When AgO (P21/c) is measured, the volume is 13.33 Å³/atom (diffraction). r²SCAN+U predicts that argentic oxide (#14) has an atomic volume of 14 Å3/atom.

r²SCAN+rVV10 gives the (0001) face of Os<sub>3</sub>Fe<sub>9</sub>Mn<sub>4</sub>Nb<sub>4</sub>Ge<sub>4</sub> (#146) a surface energy per unit area of 2.5 J/m².

r2SCAN meta-GGA gives HfCuY<sub>2</sub>O<sub>6</sub> (#12) a maximum local moment m<sub>max</sub> of 0.64 μB, a magnetisation μ<sub>0M</sub> of 0.00 T and an energetic preference for ferromagnetism over the lowest-lying alternative ordering of -10 meV per magnetic atom.

r²SCAN+rVV10 predicts that BiBaCs (#216) has a shear modulus of 5 GPa and a Young's modulus (Y) of 14 GPa.

r²SCAN+D4 gives CsV3TeSe2 (P21/m) an E<sub>form</sub> of -0.9 eV per atom.

r2SCAN meta-GGA gives Ga2MoO6 (Cmc21) an E<sub>form</sub> of -2.0 eV per atom.

r2SCAN meta-GGA predicts that TaMgLaCaO<sub>6</sub> (#4) has an atomic volume of 12 Å3/atom.

r²SCAN+rVV10 gives TiHfCrO<sub>7</sub> (#57) a density ρ of 4.96 g cm⁻³, a decomposition energy (negative if stable) of 53 meV atom⁻¹ and a crystal binding energy relative to isolated atoms of 6.33 eV per atom.

r²SCAN+U gives Mo<sub>19</sub>O<sub>49</sub> (#1) an E<sub>form</sub> of -1.9 eV per atom.

r²SCAN+rVV10 predicts that Y2ZnNiSe5 (Cm) (no spin) has an E<sub>form</sub> of -1.4 eV per atom.

r2SCAN meta-GGA gives VRh<sub>2</sub>Ge (#139) a shear modulus of 88.6 GPa and a Young's modulus (Y) of 235 GPa.

r²SCAN+rVV10 gives Re2RuZn2P3 (P3m1) a density ρ of 9.80 g cm⁻³, a decomposition energy (negative if stable) of 236 meV atom⁻¹, a crystal binding energy relative to isolated atoms of 4.75 eV per atom and a N(E<sub>F</sub>) of 0.33 per eV per atom.

r²SCAN+rVV10 gives InGeSe (R-3m) a density ρ of 5.41 g cm⁻³, a decomposition energy (negative if stable) of 6 meV atom⁻¹ and a crystal binding energy relative to isolated atoms of 3.57 eV per atom.

r2SCAN meta-GGA gives MnCoIr2 (P4/mmm) a total magnetic moment per atom of 0.1 μB/atom.

r2SCAN meta-GGA predicts that the (311) face of IrMnHf<sub>2</sub> (#225) (without spin polarization) has an electron work function of 3.7 eV.

DFT (PBEsol) gives CoLuC (#14) a shear modulus of 36 GPa and a Young's modulus (Y) of 99 GPa.

r²SCAN+rVV10 gives Cu2Hg2SnO5 (P1) a density ρ of 9.07 g cm⁻³, a decomposition energy (negative if stable) of 64 meV atom⁻¹, a crystal binding energy relative to isolated atoms of 3.68 eV per atom and a N(E<sub>F</sub>) of 0.07 per eV per atom.

r2SCAN meta-GGA gives Cu<sub>3</sub>V<sub>5</sub>Nb<sub>2</sub> (#164) a density ρ of 7.48 g cm⁻³, a decomposition energy (negative if stable) of 71 meV atom⁻¹, a crystal binding energy relative to isolated atoms of 4.76 eV per atom and a N(E<sub>F</sub>) of 0.73 per eV per atom.

r2SCAN meta-GGA gives SrTaCu2As3 (P42/mnm) an E<sub>form</sub> of -0.5 eV per atom.

r²SCAN+U predicts that VLiF<sub>3</sub> (#161) has a maximum local moment m<sub>max</sub> of 2.28 μB, a magnetisation μ<sub>0M</sub> of 0.64 T and an energetic preference for ferromagnetism over the lowest-lying alternative ordering of 1 meV per magnetic atom.

r²SCAN+rVV10 gives Al<sub>3</sub>LaO<sub>6</sub> (#15) a density ρ of 4.64 g cm⁻³ and a crystal binding energy relative to isolated atoms of 6.72 eV per atom.

r²SCAN+rVV10 predicts that BaIn2BiSb (P2/m) has an atomic volume of 36 Å3/atom.

r²SCAN+rVV10 gives Co<sub>2</sub>CuSe<sub>3</sub> (#156) (remark: the magnetic order is undecided) a total magnetic moment per atom of 0.1 μB/atom.

r²SCAN+U predicts that IrNi<sub>3</sub>O<sub>5</sub> (#2) (remark: the magnetic order is undecided) has a total magnetic moment per atom of 0.0 μB/atom.

r2SCAN meta-GGA predicts that ZrCr2 (I41/amd) has a total magnetic moment per atom of 0.0 μB/atom.

r²SCAN+U+rVV10 predicts that triclinic CoO₇SeW (#2) has an atomic volume of 14 Å3/atom.

r2SCAN meta-GGA gives CuPdNi (#107) an E<sub>form</sub> of 0.0 eV per atom.

r2SCAN meta-GGA gives SnNb<sub>3</sub>Ti<sub>4</sub> (#229) a compression modulus of 127 GPa.

r2SCAN meta-GGA predicts that the (310) face of Cs<sub>4</sub>SiTe<sub>4</sub> (#215) has a surface energy per unit area of 0.1 J/m².

r2SCAN meta-GGA predicts that the (10-10) face of GaMn<sub>2</sub>C (#194) has an electron work function of 4.4 eV.

r2SCAN meta-GGA gives Ag<sub>4</sub>Ca<sub>3</sub>Si<sub>3</sub> (#26) a total magnetic moment per atom of 0.0 μB/atom.

HSE06 hybrid DFT gives B3Se (P-3m1) a calculated smallest direct band-gap energy E<sub>g</sub>,dir of 4.23 eV and a calculated E<sub>g</sub>^SOC of 3.77 eV.